Computed values

SnTiPbSrSe6 (F-43m) by LDA → near-Fermi-level density of states (DOS, window half-width ≈ 0.2 eV) 0.543 states/eV per atom
BaTiO2S (Pmm2), -0.8% biaxial strain in the (010) plane by GGA-PBEsol → unit-cell parameter a 3.678 Å, cell length b 4.782 Å, c 4.848 Å, mass density 4.854 g/cm3, mean nearest-neighbour distance 2.160 Å, minimum first-shell distance around Ba 2.989 Å
CdPtC2 (P4/nmm), at a pressure of 15 GPa by GGA-PBE → near-Fermi-level density of states (DOS, window half-width ≈ 0.2 eV) 0.072 states/eV per atom
Pd2CoSi6 (I4/mmm) by r²SCAN → near-Fermi-level density of states (DOS, window half-width ≈ 0.2 eV) 0.182 states/eV per atom
AgZn (Fd-3m) by GGA-PBEsol → V/N 15.4 Å³/atom; vs lab value: AgZn (Pm-3m): volume 15.72 Å³/atom (diffraction)
Co3MoGeSi3 (R3), at a pressure of 4 GPa by GGA-PBEsol → near-Fermi-level density of states (DOS, window half-width ≈ 0.2 eV) 0.731 states/eV per atom
Na2SO (P31m) by GGA-PBEsol → V/N 17.3 Å³/atom
WSSe (R3m) by rev-vdW-DF2 → mass density 8.478 g/cm3, mean nearest-neighbour distance 2.462 Å, unit-cell parameter a 3.238 Å, c 19.08 Å, average distance from the W site to its 6 nearest neighbors 2.482 Å